Calculated properties

crystal & space group & case & theory & remark & result & measured \\
\hline
Sr & Im-3m & - & r²SCAN+rVV10 & - & V/N 54.7 A^3/atom & Sr (Fm-3m): volume 56.32 Å³/atom (diffraction) \\
Ti2VSn & P42/mmc & - & TM & doubtful: it includes the strain energy of another functional's geometry & formation enthalpy -0.30 eV atom⁻¹ & - \\
HfTiV$_{2}$Si$_{4}$ & Pmmm, no. 47 & - & rMS-RPBEl & doubtful: it includes the strain energy of another functional's geometry & formation enthalpy -0.36 eV atom⁻¹ & - \\
C$_{4}$H$_{12}$F$_{4}$O$_{2}$Se$_{2}$Sn$_{2}$ & P-1, no. 2 & under 8 GPa & r²SCAN+D3(BJ) & without LO-TO splitting & highest Γ-point phonon frequency 3258 cm⁻¹ & - \\
CsCaSbCl$_{6}$ & P312, no. 149 & +1% isotropic strain within the (0001) plane & DD-r²SCANH & - & E$_{onset}$ (α = 10 μm⁻¹) 5.974 eV; power reflection coefficient at 589 nm 6.457 %; index of refraction n for 589 nm light 1.681; k (589 nm) 0.000; index of refraction n for 193 nm light 1.636; k (193 nm) 1.972 & - \\
CsUO3Br & P21/m & +1% uniaxial strain along [010] & DFT-PBEsol & - & frequency of the lowest Γ-point optical mode (negative values denote imaginary frequencies) 27.63 cm⁻¹; relative permittivity ε$_{r}$ (electronic contribution, averaged over directions) 3.818; static refractive index n(0) averaged over directions 1.954 & - \\
ramsdellite TiO$_{2}$ & - & uniaxial strain ε = +3% along [010] & DFT-HSE06 & - & V/N 11.5 A^3/atom & unstrained TiO2 (Pnma): volume 11.43 Å³/atom (diffraction) \\
NbSn$_{3}$S$_{3}$Se$_{5}$ & P3m1, no. 156 & under 1 GPa & SCAN & - & average DOS within approximately ±0.4 eV of the Fermi level 0.377 states/eV per atom & - \\
TaAs2PO10 & Fmmm & at 8 GPa & MACE-MPA-0 (machine-learned potential) & - & V/N 9.9 A^3/atom & - \\
Sc₂IrAgAl₄ & Amm2, no. 38 & -1.5% equibiaxial strain in (010), other strain components zero & DFT (LDA) & - & average DOS within approximately ±0.2 eV of the Fermi level 0.466 states/eV per atom & - \\
LuScGe$_{2}$O$_{7}$ & C2, no. 5 & - & DFT (LDA) & - & m$_{e}$* 0.44 m0 & - \\
Mn$_{5}$Ge & R32, no. 155 & - & MACE-MPA-0 (machine-learned potential) & not the ground state & G$_{VRH}$ 54.32 GPa; VRH Young's modulus 145.0 GPa; elastic stiffness constant C$_{11}$ 258.4 GPa; elastic stiffness constant C$_{12}$ 149.4 GPa; elastic stiffness constant C$_{13}$ 64.94 GPa; elastic stiffness constant C$_{33}$ 252.1 GPa & - \\
AuAsS & Pca21 & +1.5% biaxial strain in the (001) plane & rev-vdW-DF2 & - & computed E$_{g}$ 0.28 eV & - \\
MnFe$_{8}$Pt & Cmmm, no. 65 & - & PET-OMat-S (machine-learned potential) & - & formation enthalpy -0.02 eV atom⁻¹ & - \\
Hf2FeSi2 & C2/m & - & SOGGA & - & average DOS within approximately ±0.2 eV of the Fermi level 0.501 states/eV per atom & - \\
SnZnSeTe & P63mc & - & DFT (LDA) & - & m$_{e}$* 0.08 m0 & - \\